{"compound": "AsCuSe2", "system": "(100)-oriented slab, approximately 8 Å thick, indexed in the unit cell of the ordered structure", "method": "DFT-PBEsol", "lattice constant a [Å]": 6.053, "b [Å]": 9.727, "nearest-neighbor distance averaged over all atoms [Å]": 2.360, "thickness d from the bottommost to the topmost atom [Å]": 6.108}
{"compound": "HgO", "space_group": "P3221", "method": "r2SCAN+D3(BJ)", "lattice constant a [Å]": 3.588, "c [Å]": 8.761, "observed": "a = 3.577, c = 8.681 Å (diffraction)"}